rhombohedral TiF3 in R-3c; GGA-PBEsol; volume per atom: 14.8 Å^3/atom [experiment: volume 14.53 Å³/atom (diffraction)]
A15 triniobium aluminide; optB88-vdW; site-resolved spin magnetic moment of Nb: 0.00 Bohr magnetons
GaDy4SbS9 in Aea2; r²SCAN+D4; formation energy per atom: -1.83 eV/atom
K2Te in Fm-3m, on the r2SCAN+rVV10 structure; an optimally tuned hybrid with spin-orbit coupling; calculated Eg: 4.06 eV
In2Na2SiS6 in Cc; PBE+D3; formation energy per atom: -0.88 eV/atom
D03 triiron silicide; PBE+D3; bulk modulus: 220 GPa
trigonal magnesium bismuthide; PET-OMAD, Reuss's bound at 300 K, on a structure that the potential relaxed and DFT didn't; bulk modulus: 36 GPa [experiment: bulk modulus 37 GPa (trigonal CaAl2Si2-type, 300 K, equation of state fit to powder XRD)]
monoclinic potassium hexafluoroyttrate; revPBE+D3 (remark: the highest polar mode's); νTO(Γ): 390 cm^-1
zinc-blende ZnS; r²SCAN; bulk modulus: 79 GPa [experiment: bulk modulus 77.1 GPa (cubic)]
AlB2-type vanadium diboride; revPBE+D3; unit cell dimension a: 2.955 Å; unit-cell edge length c: 2.961 Å [experiment: a = 3.006, c = 3.056 Å]
cesium in Fm-3m; HSE06+D3; unit cell dimension a: 7.588 Å
barium zinc tungstate in Fm-3m; BEEF-vdW; volume per atom: 13.9 Å^3/atom [experiment: volume 13.37 Å³/atom (diffraction)]
NbS2Cl2 in C2/m; r²SCAN+D4; formation energy per atom: -1.28 eV/atom
barium zinc oxysulfide in Cmcm; vdW-DF-cx; volume per atom: 19.0 Å^3/atom [experiment: volume 19.47 Å³/atom (240 K, diffraction)]
D022 vanadium trialuminide; r²SCAN0; unit cell dimension a: 3.717 Å; unit-cell edge length c: 8.207 Å [experiment: a = 3.78, c = 8.33 Å (D0_22)]
B1 titanium carbide; r²SCAN+D4; formation energy per atom: -1.01 eV/atom [experiment: formation enthalpy -184.1 kJ/mol (298.15 K, oxygen bomb calorimetry)]
BaFeSi4O10 in P4/ncc; revPBE; elastic modulus C33: 87.0 GPa; elastic modulus C44: 14.4 GPa; elastic modulus C66: 37.2 GPa
CdCl2-type nickel(II) chloride; GGA-PBEsol; volume per atom: 20.4 Å^3/atom [experiment: volume 20.31 Å³/atom (diffraction)]
iridium disulfide in Pnma; r²SCAN-L; volume per atom: 17.1 Å^3/atom [experiment: volume 16.54 Å³/atom (diffraction)]
FeBaF4 in Cmc2_1; B3LYP; formation energy per atom: -3.44 eV/atom
tetragonal diplatinum silicide; r²SCANh; formation energy per atom: -0.83 eV/atom [experiment: formation enthalpy -190 kJ/mol (298.15 K, calorimetry)]
ThO2 in Fm-3m; r²SCAN; volume per atom: 14.7 Å^3/atom [experiment: volume 14.57 Å³/atom (diffraction)]
AlB2-type chromium diboride; revPBE; site-resolved spin magnetic moment of Cr: 1.33 Bohr magnetons [experiment: ordered moment 0.5 μB (for Cr, in a cycloidal order, by neutron scattering, on a very thin sample)]
LaAu in Pnma; GGA-PBEsol; unit cell dimension a: 7.518 Å; b lattice parameter: 4.803 Å; unit-cell edge length c: 5.861 Å [experiment: a = 7.605 Å (single crystal, 295 K, single-crystal X-ray diffraction, on the paper's own axes)]
Mn2BaSb2 in I4/mmm; HSE06+D3 (remark: D3 may have made this false; in its own antiferromagnetic order); total magnetic moment per atom: 0.00 μB/atom
cubic diamond (carbon); GGA-PBE; static dielectric constant ε0: 5.8 [experiment: static permittivity 5.7 (roughly)]
Rb2In2Te6O16 in P-1; GGA-PBE; volume per atom: 18.5 Å^3/atom [experiment: volume 17.27 Å³/atom (298 K, diffraction)]
dwornikite (NiSO4·H2O); RPBE, Reuss's bound, as under hydrostatic pressure; bulk modulus: 48 GPa [experiment: bulk modulus 60 GPa (monoclinic kieserite type (alpha), high-pressure crystallography)]
lead(II) oxide in P4/nmm; revPBE (remark: it relaxed far from the starting structure; of the electrons alone, at long wavelengths); refractive index n: 1.80; optical anisotropy Δn: 0.421 [experiment: refractive index 2.61 (litharge), size of the birefringence 0.13 (litharge, at 671 nm, ordinary minus extraordinary index, Li light)]
GaBa2Se4 in P2_1/c; revPBE+D3; unit cell dimension a: 13.124 Å; b lattice parameter: 6.378 Å; unit-cell edge length c: 20.577 Å; interaxial angle β: 104.90 degrees [experiment: a = 13.239, b = 6.431, c = 20.643 Å (single crystal, single-crystal X-ray diffraction, on the paper's own axes)]
NaBH4 in P42/nmc; r²SCAN (remark: in the model cell's axes, which needn't be the real crystal's); elastic modulus C11: 46.9 GPa; elastic modulus C12: 8.1 GPa; elastic modulus C33: 50.6 GPa; elastic modulus C44: 10.1 GPa; elastic modulus C66: 9.5 GPa
coulsonite (V2FeO4); GGA-PBEsol; shear modulus (isotropic average): 45.7 GPa; E_iso: 127 GPa; isotropic Poisson ratio ν: 0.389; elastic modulus C11: 241 GPa; elastic modulus C12: 167 GPa; elastic modulus C13: 167 GPa